Simulation summary

## B2NP (space group No. 38), -1.5% axial strain in the [100] direction
HSEsol results
theoretical band gap: 0.92 eV

## α-Sn (space group Fd-3m), +3% biaxial strain in the (001) plane
GFN1-xTB (tight binding) results
volume: 35.0 Å³ per atom
measured: unstrained Sn (Fd-3m): volume = 34.19 Å³/atom (diffraction)